Formula & Space group & System & Method & Remark & Result & measured \\
\hline
Be1 O3 Si1 & No. 122 & - & r²SCAN & - & density 2.77 g/cm³; energy above competing phases 104 meV/atom; cohesive energy 6.31 eV/atom & - \\
NaNd2OsO6 & P21/c & - & r²SCAN & 4f levels left out & calculated band gap 1.45 eV & - \\
Sb2 Te3 & No. 220 & - & HSE & - & calculated band gap 1.52 eV & Sb2 Te3 (rhombohedral, R-3m): band gap 0.3 eV \\
Mo2 O7 Sm2 & No. 88 & - & r²SCAN+U & 4f moments left out & net moment 0.36 μB per atom & - \\
Al1 C4 Mo4 V1 & No. 156 & - & r²SCAN & - & density 7.52 g/cm³; energy above competing phases 131 meV/atom; cohesive energy 6.28 eV/atom; states at Fermi level 0.58 per eV per atom & - \\
Ni1 O6 Sr2 Ta1 & No. 148 & - & r²SCAN+U & - & net moment 0.10 μB per atom & - \\
F6 Mn1 Pd2 & No. 60 & - & r²SCAN+U & - & calculated band gap 1.42 eV & - \\
Cr1 O3 Y1 & No. 62 & - & r²SCAN & - & largest atomic moment 2.34 μB; magnetisation 0.00 T; lead of parallel spins over the best other order -34 meV per magnetic atom & ordered moment 2.45 μB (for Cr, at 12 K, by neutron diffraction, on a powder) \\
Ca1 Cl1 H1 O1 & No. 186 & - & r²SCAN+rVV10 & - & energy of formation -2.40 eV per atom & - \\
B3 Ca4 La1 O10 & No. 8 & - & GGA-PBE & - & density 3.43 g/cm³; energy above competing phases -15 meV/atom; cohesive energy 6.42 eV/atom & - \\
BaPd2Pb2 & I4/mmm & - & r²SCAN & - & volume 27.2 Å³ per atom & - \\
Ba1 F2 & No. 129 & compare: structure & RPBE & - & volume in RPBE 20.18 Å³ per atom; formation energy in RPBE -3.709 eV per atom & Ba1 F2 (Fm-3m): volume 19.86 Å³/atom (diffraction), formation enthalpy -1207.1 kJ/mol, or -4.1703 eV/atom (298 K) \\